| formula | space group | case | functional | remark | result | lab value |
|---|---|---|---|---|---|---|
| MoNbS8W2 | P-6m2 | - | PBE+D3(BJ) | - | lattice parameter a 3.187 Å; lattice parameter c 24.05 Å | - |
| half-Heusler NiMnSb | F-43m | (110) surface, 10.3 Å film | DFT-LDA | - | net magnetization 1.34 Bohr magnetons per atom | - |
| WMoS2Se2 | P3m1 | Te substituting for Se (site 1 of 4), 1 in 16 | PBE+D3(BJ) | - | lattice parameter a 3.218 Å; lattice parameter c 24.99 Å; average of the 3 shortest interatomic distances from the doping site 2.694 Å; per-atom volume change ΔV/V_0 0.774 % | - |
| O6TeY2 | R-3 | neutral Y-site vacancy (V_Y), 36-atom host supercell | GGA-PBE | - | total spin magnetic moment of the cell 3 μ_B; max. atomic spin moment m_s 0.611 μ_B | - |
| zinc oxide | - | (10-10) film, thickness ≈ 11 Å | GGA-PBEsol | - | electron affinity 5.03 eV | - |
| BeP2Pb | R3m | - | GGA-PBEsol | - | cell volume per atom 20.7 Å³/atom | - |
| ordered In0.25Al0.75N | P3m1 | Ti dopant on an In site (Ti_In), 1 out of 4 | PW91 | - | substitutional energy -2.94 eV | - |
| I4NiPb | C2/m | - | rev-vdW-DF2 | - | theoretical bandgap 0.37 eV | - |
| Cu3VSe2S2 | Cmm2 | - | B3LYP | doubtful: it includes the strain energy of another functional's geometry | ΔE_mix vs. P-43m Cu3VS4 and P-43m Cu3VSe4 -1.018 meV/atom | - |
| Cu5Ir | C2/m | (100) surface plane, 12.5-Å-thick slab | GGA-PBE | - | theoretical bandgap 0.00 eV | - |
| α-MoO3 | Pnma | sheet, 2 layers | vdW-DF-cx | - | ionization energy 8.27 eV | MoO3 (Pnma): ionisation energy 9.5 eV |
| ordered AlP0.8As0.2 | Cm | neutral P antisite on the Al site (P_Al) (next to 2 As and 2 P), 30-atom supercell, elemental reference states | GGA-PBE | doubtful: it includes the strain energy of another functional's geometry | defect formation enthalpy ΔH_f 2.79 eV | - |
| InGaSSe | R3m | sheet, 3 layers | PBE0@PBE | doubtful | ionization energy 6.90 eV | - |
| AgInSn | P3m1 | - | PET-OMAD-S (machine-learned potential) | without LO-TO splitting | highest optical phonon frequency at Γ 138 1/cm | - |
| nickel monosilicide | Pmmn | (010) surface plane, 4.9-Å-thick slab | BLYP | - | work function φ 3.97 eV | NiSi (Pnma): work function 4.84 eV (approximate value) |
| AlN3Sc2 | P-3m1 | neutral Sc antisite on the Al site (Sc_Al), 24-atom host supercell | HSE | - | theoretical widest band gap in the vicinity of the Fermi level 1.169 eV; theoretical E_gap (HOMO-LUMO) 1.169 eV | - |
| Ti2Ni2GeSi | Pmn21 | (100) surface, 3.7 Å film | MACE-MPA-0 (machine-learned potential) | - | surface energy per unit area 1.91 J m⁻² | - |
| C15 ZrV2 | Fd-3m | neutral Zr vacancy, 24-atom cell | r²SCAN | - | average outward displacement of the defect's nearest neighbors 0.106 Å; largest host-atom relaxation distance 0.206 Å | - |
| AlGaSe3 | Cc | (010) surface plane, 13.7-Å-thick slab | GGA-PBEsol | - | theoretical bandgap 1.40 eV | - |
| molybdenum mononitride | - | (11-20) film, thickness ≈ 9 Å | r²SCAN | - | work function φ 4.34 eV | - |
| calcium magnesium silicide | F-43m | - | r²SCAN | - | cell volume per atom 25.5 Å³/atom | CaMgSi (Pnma): volume 22.68 Å³/atom (100 K, diffraction) |
| ordered Sn0.375Ge0.625 | Pmc21 | - | GGA-PBE | - | average DOS within approximately ±0.4 eV of the Fermi level 0.092 states/eV per atom | - |
| MoSeTe | Cm | neutral Te-site vacancy (V_Te) (site 1 of 4), 24-atom host supercell | HSE06@PBE | - | theoretical widest band gap in the vicinity of the Fermi level 0.779 eV; theoretical E_gap (HOMO-LUMO) 0.779 eV | - |
| BaSrHfZrO6 | Cm | - | GGA-PBEsol | - | max. Γ phonon freq. (computed cell) 800.5 1/cm; ΔE_mix vs. Imm2 BaSrHf2O6 and Imm2 BaSrZr2O6 0.139 meV/atom | - |